Simulation summary

At the LDA level, AlGa5N6 [Cm] (uniaxial strain ε = -1.2% along [010]) shows a hole mass (harmonic mean over directions) of 0.486 m_e. At the MACE-MPA-0 (machine-learned potential) level, Sn2Ge3SiN8 [C2/m] shows a shear modulus (Hill average) of 120.9 GPa and a Young's modulus (Hill average) of 299.6 GPa. At the PBEsol level, NbV [P2_1/m] shows a mean distance from the V site to its 14 nearest neighbours of 2.878 Å. At the PBEsol level, NiAs-type SnPt [P6_3/mmc] shows a density of states within about 0.2 eV of the Fermi level of 0.368 states/eV per atom and a mean Fermi velocity of 9.965 10⁵ m/s. At the PBEsol level, In5Sb4Bi [Imm2] (+1.5% biaxial strain in the (001) plane) shows a longest distance from In to its first shell of neighbours of 2.911 Å and a strain normal to the (001) plane of -1.730 %. At the HSE06@PBE level, HgCd2MgSe4 [Pmm2] (uniaxial strain ε = -3% along [010]) shows a theoretical band gap of 1.21 eV. According to PBEsol, In4ZnMgO8 [F-43m] has a volume of 12.8 Å³/atom. At the LDA level, RuMgO3 [R-3] (in the unit cell of MgFeO3) shows a net moment of 0.00 μB/atom. According to PW91, TaPI [P-6m2] (remark: doubtful: it includes the strain energy of another functional's geometry) has an energy of formation of -0.20 eV/atom. According to PBEsol, FeNi [R-3m] has an energy of formation of 0.01 eV/atom. At the PBEsol level, AlGaInP3 [P3m1] shows a lattice constant a of 3.952 Å, a lattice constant c of 9.725 Å, a density of 3.843 g/cm³ and a mean distance to the nearest neighbour of 2.387 Å. According to PBEsol, Ni6Fe5Mn [P4/mmm] has a net moment of 1.45 μB/atom. According to MACE-MPA-0 (machine-learned potential), Al4PSb2As [Pm] has a shear modulus (Hill average) of 30.45 GPa, a Young's modulus (Hill average) of 79.16 GPa, a Poisson's ratio (Hill average) of 0.300, a Vickers hardness (empirical estimate) of 4.598 GPa, a longitudinal speed of sound in a polycrystal of 5.345 km/s and a transverse speed of sound in a polycrystal of 2.858 km/s. At the PBEsol level, lithium aluminium oxide [P6_3/mmc] (remark: without LO-TO splitting) shows a top optical phonon of 959 cm-1. At the HSE06@PBE level, a 2D sheet of indium(II) selenide (both in-plane lattice constants changed by +1.5%) shows a theoretical smallest direct gap of 1.796 eV. At the PET-OMat-S (machine-learned potential) level, zinc-blende indium mononitride shows a volume of 16.1 Å³/atom. When InN (P63mc) is measured, the volume is 15.39 Å³/atom (diffraction). According to rev-vdW-DF2, pyrite-type RuS2 [Pa-3] (at 9 GPa) has a theoretical smallest direct gap of 0.803 eV. In experiments on RuS2 (Pa-3) at ambient pressure, the smallest direct gap is 1.85 eV. According to PBEsol, Bi2LaBa3 [Immm] has an energy of formation of -0.77 eV/atom. At the PBE level, Ni4CeSi [Cmmm] (-1.5% isotropic strain within the (001) plane) shows a longest distance from Ce to its first shell of neighbours of 3.227 Å and a strain normal to the (001) plane of 1.260 %. According to PBEsol, ordered PbS0.6Se0.4 [R-3m] (+4.5% (0001) biaxial strain, out-of-plane dimension fixed) has a mean distance to the nearest neighbour of 3.070 Å, a shortest distance from Se to its first shell of neighbours of 3.121 Å and a longest distance from Se to its first shell of neighbours of 3.125 Å. At the rSCAN level, Cr4GaAlC2 [P-6m2] (+1% biaxial strain in the (0001) plane) shows a density of states within about 0.2 eV of the Fermi level of 0.778 states/eV per atom. According to PBEsol, ZrSc2SrO6 [Pmc2_1] has a volume of 12.0 Å³/atom. At the GFN1-xTB (tight binding) level, ordered Si0.5Ge0.3Sn0.2 [R3m] (remark: without LO-TO splitting) shows a top optical phonon of 432 cm-1. At the PBE level, ordered Ga0.5Al0.5Sb [R3m] shows a lattice constant a of 4.402 Å, a lattice constant c of 21.56 Å, a density of 4.686 g/cm³ and a mean distance to the nearest neighbour of 2.694 Å.